Computed values

Compound	Space group	Case	Method	Remark	Result	expt.
AuCu₃Sn₄	C2/m, no. 12	(010)-oriented surface, 4.2 Å thick	RPBE	-	work function 4.2 eV	-
Ti₅VN₆	C2/m, no. 12	(100)-oriented surface, 6.3 Å thick	DFT (r2SCAN)	-	work function 2.8 eV	-
ZrSn₂S₆	-	substitutional phosphorus on the sulfur site (next to 1 Sn and 2 Zr) in a sheet, with 5.56% phosphorus	DFT (PBEsol)	doubtful	work function 6.2 eV	-
AcH2	Fm-3m	(111) surface, 16.9 Å film	LDA+SOC	-	density of states N(E) averaged over approximately EF ± 0.2 eV 0.267 states/eV per atom	-
NaLiNb₂O₆	R3, no. 146	-	revPBE	doubtful: it includes the strain energy of another functional's geometry	formation energy -2.6 eV atom⁻¹	-
TiSiC2	P3m1	(11-20) surface, 4.8 Å film	PET-OMat-S (machine-learned potential)	-	specific surface energy 2.0 J/m^2	-
Ge3Si2C	P3m1	Ga substituting for Si (site 1 of 2), 1 in 8	DFT (PBEsol)	-	density of states N(E) averaged over approximately EF ± 0.4 eV 0.123 states/eV per atom	-
W₂Mo	P3̄m1, no. 164	(101̄0)-oriented surface, 3.9 Å thick	DFT (PBEsol)	-	density of states N(E) averaged over approximately EF ± 0.2 eV 1.015 states/eV per atom	-
ScNiSi	Pnma, no. 62	-	DFT (PBE)	-	unit-cell edge length a 6.433 Å; b 4.014 Å; lattice parameter c 6.961 Å	a = 6.392 Å (powder, Guinier X-ray diffraction, on the paper's own axes)
TiIn₃O₆	R3, no. 146	-	DFT (PBE)	-	volume 13 Å³/atom	-
SrCaCu₂Sb₂	P3̄m1, no. 164	(112̄0)-oriented surface, 4.5 Å thick	PET-MAD-S 1.6 (machine-learned potential)	-	specific surface energy 0.9 J/m^2	-
HfSn₂SSe₅	Cm, no. 8	-	rev-vdW-DF2	-	volume 26 Å³/atom	-
AlGaMgO4	R3m	(11-20) surface, 4.7 Å film	MS2	doubtful: it includes the strain energy of another functional's geometry	specific surface energy 1.0 J/m^2	-
MgZnO₂	P4/mmm, no. 123	(110)-oriented surface, 4.3 Å thick	DFT (PBE)	-	E_vac − E_CBM 3.4 eV	-
SnGe₂SeTe₂	P3m1, no. 156	neutral antisite germanium on the selenium sublattice, 24-atom cell, μi = μi(pure element)	DFT (PBEsol)	doubtful	defect formation enthalpy ΔHf 1.4 eV	-
TiO₂-B	-	(100)-oriented surface, 11.5 Å thick	DFT (LDA)	-	E_vac − E_CBM 5.0 eV	TiO2 (phase not stated): electron affinity 3.9 eV
GaAlN₂	P3m1, no. 156	(112̄0)-oriented surface, 4.7 Å thick	DFT (LDA)	doubtful: it includes the strain energy of another functional's geometry	specific surface energy 2.4 J/m^2	-
YCo3B2	P6/mmm	neutral Y vacancy, 36-atom cell, from the pure elements	SCAN	doubtful: it includes the strain energy of another functional's geometry	defect formation enthalpy ΔHf 4.4 eV	-
YbBiSb	Amm2, no. 38	-	DFT (PBE)	-	density of states N(E) averaged over approximately EF ± 0.4 eV 1.327 states/eV per atom	-
fcc Ag	-	(001)-oriented surface, 6.2 Å thick	DFT (PBEsol)	-	density of states N(E) averaged over approximately EF ± 0.2 eV 0.359 states/eV per atom	-
trogtalite (CoSe₂)	-	-	DFT (PBE)	-	density of states N(E) averaged over approximately EF ± 0.4 eV 0.563 states/eV per atom; spin polarization around the Fermi energy 16.09 %; highest spin moment of any atom 0.748 μB	-
TiSi	-	(100)-oriented slab, approximately 7 Å thick, with Zr on the outermost Ti sites	r2SCAN+rVV10	-	work function 3.6 eV	-
YCu	Pm3̄m, no. 221	(110)-oriented surface, 4.8 Å thick	DFT (PBE)	-	work function 3.1 eV	-
NiAs-type TiS	-	-	DFT (PBE)	-	density of states N(E) averaged over approximately EF ± 0.4 eV 0.567 states/eV per atom	-